Simulation summary

At the rVV10 level, V₃Se₂ (I4/mmm, No. 139) shows a bulk modulus B0 of 69 GPa. According to MACE-MPA-0+D3(BJ) (machine-learned potential), HfSrO₃ (Cmcm, No. 63) (-1.5% isotropic strain within the (001) plane) has a strain energy per atom of 5.603 meV atom⁻¹ and a half-trace of the in-plane stress tensor (compression negative) of -4.537 GPa. At the LDA level, Mg2ZrIn (P4/mmm) shows a DOS within ~0.2 eV of EF of 0.489 states/eV per atom and an avg. Fermi velocity vF of 4.404 10⁵ m/s. According to LDA, K2LiP (R3m) has a mean atomic volume of 25.5 Å3/atom. According to r²SCAN, In₂TiY₂ (Immm, No. 71) (remark: doubtful: two programs disagree under PBEsol) has a DOS within ~0.2 eV of EF of 0.472 states/eV per atom and a maximum local spin moment of 1.418 Bohr magnetons. According to HSE06, LaY4LiS8 (I-4) has a formation energy of -2.22 eV per atom. According to HSE06, In₂RhAu (P4/mmm, No. 123) has a mean atomic volume of 17.9 Å3/atom. According to optB88-vdW, GaSbSe₄ (P4̄2c, No. 112) has a harmonic mean of the directional hole effective masses of 0.578 m₀, a modulus of rigidity (Hill average) of 5.46 GPa, a Young's modulus (Voigt–Reuss–Hill average) of 14.65 GPa, a stiffness matrix element C11 of 42.18 GPa and a stiffness matrix element C12 of 0.51 GPa. At the PET-MAD-S 1.6+D3(BJ) (machine-learned potential) level, Ag₄NaCl₅ (I4/mmm, No. 139) (uniaxial [001] strain of +0.75%) (remark: without LO-TO splitting) shows a top zone-centre optical mode of 204 1/cm. According to TPSSh, Sr3GeO5 (P-43m) (at 15 GPa) has a calculated energy band gap of 3.74 eV. According to GGA-PBEsol, Ge₂STe (Cm, No. 8) has a shortest Ge–neighbor distance in the first coordination shell of 2.491 Å and a first-shell Ge bond distance (max.) of 3.124 Å. According to GGA-PBEsol, AlCu₂Ni (P4/mmm, No. 123) has a formation energy of -0.30 eV per atom. At the r²SCAN level, CaMg₃ (P6₃/mmc, No. 194) (lattice fixed to that of Mg₃Y) shows a room-temperature resistivity of 11.7 micro-ohm cm. At the r²SCAN level, LaTlTe₂ (R3m, No. 160) shows a formation energy of -1.33 eV per atom. At the PET-MAD-S 1.6 (machine-learned potential) level, InScY₂N₄ (P4/mmm, No. 123) (-1% isotropic strain within the (001) plane) (remark: without LO-TO splitting) shows a top zone-centre optical mode of 485 1/cm. According to HSE06+D3, SO₂ (P2₁2₁2₁, No. 19) (remark: without LO-TO splitting) has a top zone-centre optical mode of 1365 1/cm. Experimentally, SO2 (Aea2) has a highest zone-centre phonon of 1322 cm⁻¹ (infrared absorption). According to PBEsol on HSE06 bands+SOC, 1T-HfS₂ (pressurized to 6 GPa) (remark: doubtful) has an electron mobility μe in the c direction at 300 K of 20.58 cm²/Vs. At the GGA-PBEsol level, AuNiIrBa (R3m, No. 160) (remark: without LO-TO splitting) shows a top zone-centre optical mode of 206 1/cm. At the HSE06+D3(BJ) level, ZrSe₃ (P2₁/m, No. 11) shows a calculated energy band gap of 0.66 eV. Experiment gives it an optical gap of 1.25 eV (ZrSe3 type). At the GGA-PBEsol level, ZnCdMg₂O₄ (P4̄m2, No. 115) (pressurized to 6 GPa) (remark: without LO-TO splitting) shows a top zone-centre optical mode of 637 1/cm. At the r²SCAN level, Sc₂Se₂Te (Immm, No. 71) shows an a of 3.979 Å, a lattice constant b of 5.370 Å, a c-axis length of 12.66 Å, a ρ of 4.610 g/cm³, an average nearest-neighbour interatomic distance of 2.738 Å and a mean bond length at the Te site for 4-fold coordination of 2.910 Å. According to TPSSh, GeSi₄C₅ (P3m1, No. 156) has a calculated energy band gap of 2.04 eV. According to HSE06, NbAlSn₂O₆ (Pmm2, No. 25) has a ρ of 5.886 g/cm³, an average nearest-neighbour interatomic distance of 1.922 Å, an a of 3.761 Å, a lattice constant b of 7.607 Å, a c-axis length of 4.469 Å and an average distance from the Sn site to its 11 nearest neighbors of 2.768 Å. At the PET-OMAD-S (machine-learned potential) level, NaGeH₃ (R3m, No. 160) shows a mean atomic volume of 15.7 Å3/atom.